DFT results

| Formula | Symmetry | System | Method | Bulk modulus K [GPa] | experimental value |
|---|---|---|---|---|---|
| rock salt CeS | - | - | PBEsol | 100 | bulk modulus = 82 GPa (powder, isothermal, static compression) |
| magnesium mercury zinc oxide MgHgZn<sub>2</sub>O<sub>4</sub> | P3m1, No. 156 | - | MACE-MPA-0 (machine-learned potential) | 103 | - |
| ordered Si<sub>0.5</sub>Ge<sub>0.5</sub> | R-3m, No. 166 | using the SiSn cell parameters | PBEsol | 22 | - |
| ordered TiGa<sub>0.25</sub>Al<sub>0.75</sub> | Pmmm, No. 47 | - | MACE-MPA-0 (machine-learned potential) | 124 | - |
| SnGeS2 | P4/mmm | - | PBE | 58 | - |
| WZ InP | - | - | SevenNet-l3i5 (machine-learned potential) | 60 | InP (zincblende, F-43m): bulk modulus = 71.1 GPa (single crystal, 300 K, from measured elastic constants, ultrasonic wave velocities) |
| Cd4SSeTe2 | Pm | - | PBEsol | 47 | - |
| γ-InSe | R3m | - | PBE+D3 | 27 | bulk modulus = 24 GPa (3-layer polytype, single crystal, single-crystal X-ray diffraction under pressure) |
| Cu4PbP10 | R3m | - | MACE-MPA-0 (machine-learned potential) | 81 | - |
| Fe-Pt-Ni compound Fe<sub>2</sub>PtNi | R-3m, No. 166 | - | SevenNet-0 (machine-learned potential) | 194 | - |
| Pb3Si3N8 | P-6 | - | MACE-MPA-0 (machine-learned potential) | 65 | - |
| Bi<sub>2</sub>O<sub>2</sub>Se | I4/mmm, No. 139 | - | LDA | 92 | - |
| Fe-Co-Pt-Ni compound Fe<sub>2</sub>CoPtNi<sub>4</sub> | Pmm2, No. 25 | - | EAM (force field) | 173 | - |
| calcium cadmium zinc sulfide CaCdZn<sub>6</sub>S<sub>8</sub> | P-42m, No. 111 | - | PBE | 62 | - |
| palladium nickel sulfide PdNiS<sub>2</sub> | Pmm2, No. 25 | - | PET-OMat-S (machine-learned potential) | 97 | - |
| titanium carbide TiC | Fm-3m, No. 225 | using the TiN cell parameters | PET-OMAD-S (machine-learned potential) | 259 | unstrained TiC (cubic, Fm-3m): bulk modulus = 242 GPa (polycrystal, 293 K) |